DFT results

| compound | symmetry | case | theory | remark | result | measured |
|---|---|---|---|---|---|---|
| Al₂Pt₂Ir₃Zr₂RbAs₂ | P3̄m1 | - | r²SCAN | - | density 10.46 g/cm³; energy above competing phases 74 meV/atom; cohesive energy 5.74 eV/atom; states at Fermi level 0.25 per eV per atom | - |
| Zn₂Ni₈Si₁₄H | Imm2 | no spin | r²SCAN | - | formation energy -0.31 eV/atom | - |
| delafossite AlAgO₂ | R3̄m | - | HSE | - | theoretical band gap 2.81 eV | band gap 3.2 eV (3-layer polytype, powder, diffuse reflectance) |
| LuCoSi | Pnma | (101) surface | RPBE | on (101), next to Co and Lu | barrier to splitting gaseous N2 in RPBE 0.16 eV | - |
| cerussite (PbCO₃) | - | - | r²SCAN | - | magnetic moment 0.00 μB/atom | - |
| Ta₄Si₅As₃ | P4mm | - | r²SCAN | - | magnetic moment 0.00 μB/atom | - |
| Ge₂Ta₄N₃ | P6̄m2 | - | r²SCAN | - | density 13.02 g/cm³; energy above competing phases 212 meV/atom; cohesive energy 6.76 eV/atom; states at Fermi level 0.23 per eV per atom | - |
| Al₄NiErGe₂ | R3̄m | - | LDA | 4f moments left out | magnetic moment 0.00 μB/atom | - |
| InNdO₃ perovskite | - | - | r²SCAN | - | formation energy -2.77 eV/atom | - |
| MgHgCdZnTe4 | I-4 | - | HSE06+D3 | - | theoretical least direct gap 1.89 eV; theoretical band gap with spin-orbit coupling 1.60 eV; density 6.02 g/cm³; energy above competing phases 24 meV/atom | - |
| PaGdO₄ | P4/mmm | - | r²SCAN | - | Young's modulus 230 GPa | - |
| C14 Co₃Mo₂Si | - | - | r²SCAN | - | theoretical band gap 0.00 eV | - |
| NiCo₂W₂TaB₃ | P2₁/c | - | LDA | - | bulk modulus 352 GPa | - |
| HfAs2O7 | C2 | - | an optimally tuned hybrid (PBE-based) | - | tuned share of exact exchange at short range 30.7 %; spread of the Wannier function that it's tuned on 0.90 Å² | - |
| Li2Al2W3TeO16 | P2 | - | r²SCAN | - | bulk modulus 152 GPa | - |
| CdBa₂SeO₆ | Fm3̄m | - | r²SCAN | - | bulk modulus 130 GPa | - |
| CdTl₄O₃ | R3̄m | elements: metals | r²SCAN | - | energy of the cheapest swap of two unlike atoms 1.72 eV | - |
| Cs2Y3BO4N2 | R-3m | - | r²SCAN0 | - | theoretical least direct gap 4.35 eV; density 5.22 g/cm³; energy above competing phases 74 meV/atom | - |
| AlCa₃As₃ | Pnma | - | r²SCAN, with faces that a learned potential relaxed and DFT didn't | - | formation energy of a 5 nm particle, from slabs that a learned potential relaxed and DFT didn't -1.100 eV per atom | - |
| RuPtP₈F₂₄ | P4̄2m | - | HSE06+D3 | - | magnetic moment 0.00 μB/atom | - |
| AlMn | Pnma | - | r²SCAN, from the Fermi surface | - | mean plasma frequency 4.70 eV | - |
| Rb₂GeBr₄ | P4₂/m | - | r²SCAN | - | theoretical band gap 3.79 eV | - |
| Th₁₃O₁₄Te₁₂ | I4/mmm | - | HSE | - | theoretical least direct gap 0.91 eV | - |
| Co₂ZrScSi₂ | Pmc2₁ | - | r²SCAN | - | bulk modulus 146 GPa | - |